Simulation summary

KCuZrSe3 (space group Cmcm), (010) facet by r²SCAN -> ionisation energy 2.06 eV
InGaO2 (space group R32), (0001) surface by r2SCAN+rVV10 -> ionisation energy 4.18 eV
Sr2SnS4 (space group Ama2), (110) facet by r²SCAN -> ionisation energy 6.50 eV
K4TeO5 (space group I4), (110) facet by r²SCAN -> ionisation energy 3.23 eV
hexagonal perovskite Ba5Ta4O15, (0001) facet by r²SCAN -> ionisation energy 4.98 eV
Cu2SiSeS2 (space group Imm2), (100) surface by r²SCAN -> ionisation energy 5.39 eV
SrSbF5 (space group Pbcm), (010) facet by r2SCAN+rVV10 -> ionisation energy 7.24 eV
KNd2CuS4 (space group Cmcm), (130) facet by r²SCAN (remark: 4f levels left out) -> ionisation energy 4.34 eV
Li2CdSiS4 (space group Pmn21), (010) facet by r²SCAN -> ionisation energy 6.15 eV
AgMg2InS4 (space group Pmn21), (110) facet by r²SCAN -> ionisation energy 6.13 eV
2H-tungsten disulfide (space group P63/mmc), (0001) facet by r2SCAN+rVV10 -> ionisation energy 5.53 eV [expt.: WS2 (R3m): ionisation energy 5.74 eV (film, 1 layer)]
X2-Y2SiO5 (space group C2/c), (20-1) surface by r²SCAN -> ionisation energy 6.57 eV
Zn2TaN3 (space group Cmc21), (100) surface by r²SCAN -> ionisation energy 5.75 eV
hafnium germanate (space group I41/a), (001) facet by r2SCAN+rVV10 -> ionisation energy 7.91 eV
Cu2SiTeS2 (space group Cmc21), (100) facet by r²SCAN -> ionisation energy 4.89 eV
orthorhombic BiSbSe3 (space group Pnma), (100) surface by r2SCAN+D4 -> ionisation energy 5.47 eV
Sr3PbI8 (space group P-1), (2-11) facet by r²SCAN -> ionisation energy 6.46 eV
Cd2BeTe3 (space group Cmc21), (110) surface by r2SCAN+rVV10 -> ionisation energy 5.70 eV
β-tetraphosphorus pentasulfide, (010) facet by r2SCAN+rVV10 -> ionisation energy 6.26 eV
scheelite-type scandium vanadate, (001) facet by r²SCAN -> ionisation energy 8.12 eV
Bi2MgTe4 (space group R-3m), (0001) surface by r²SCAN -> ionisation energy 5.43 eV
CuNiMnO4 (space group Imma), (001) facet by r2SCAN+U -> ionisation energy 5.83 eV
Bi3Cu4ScW8O32 (space group P-1), (-211) facet by r²SCAN -> ionisation energy 5.42 eV
bismuth silicon oxide (space group I23), (110) facet by r²SCAN -> ionisation energy 5.56 eV